Within DFT-r2SCAN, the (010) surface of Ga2AlAsTe3 in Cm (10.2 Å film) is found to have an ionization potential of 5.01 eV.
Within HSE03, a two-dimensional structure of Sr$_2$SeBr$_2$ is found to have an ionization potential of 7.23 eV.
The (11-20) surface of BaGaSnH in P3m1 (6.8 Å film) was studied in DFT-HSE06, where its ionization potential equals 3.91 eV.
Within DFT-HSE06, the ordered Cd$_{0.5}$Hg$_{0.5}$Se$_{0.5}$Te$_{0.5}$ (010) surface in Pmc2$_1$ (7.7 Å thick) is found to have an ionization potential of 5.48 eV.
the Ga$_2$InAs$_2$Sb (010) surface in Cm (4.2 Å thick) was studied in r2SCAN+D4, where its ionization potential equals 5.25 eV.
Within HSEsol, the TlKO (010) surface in C2/m (5.4 Å thick) is found to have an ionization potential of 3.65 eV.
Within DFT-HSE06, the AuSrAs (110) surface in I4$_1$md (4.6 Å thick) is found to have an ionization potential of 3.76 eV.
Within DFT-r2SCAN, the (10-10) surface of CsH in P63/mmc (14.9 Å film) is found to have an ionization potential of 2.29 eV.
Within sX-LDA, the distrontium cerate (100) surface in Pbam (12.1 Å thick) is found to have an ionization potential of 6.10 eV.
Within DFT-HSE06, a sheet of SnTeS4 is found to have an ionization potential of 6.40 eV.
Within PBEsol+D3(BJ), the InCdAgSe$_3$ (010) surface in Cm (4.3 Å thick) is found to have an ionization potential of 5.41 eV.
the PbClI (100) surface in P4/nmm (7.1 Å thick) was studied in DFT-r2SCAN, where its ionization potential equals 6.69 eV.
The (010) surface of SnGeSeTe in R3m (4.2 Å film) was studied in DFT-r2SCAN, where its ionization potential equals 4.84 eV.
Within DFT-PBEsol, the Pb$_2$Cs$_2$STe$_2$ (010) surface in C2/m (7.9 Å thick) is found to have an ionization potential of 4.08 eV.
the zinc telluride (110) surface (4.3 Å thick) was studied in optB86b-vdW, where its ionization potential equals 5.48 eV. As measured, the (110) surface of ZnTe (F-43m) has an ionisation energy of 5.76 eV ((110) face).
Within DFT-PBEsol, the Al$_3$AsSb$_2$ (10-10) surface in P6$_3$mc (3.7 Å thick) is found to have an ionization potential of 5.15 eV.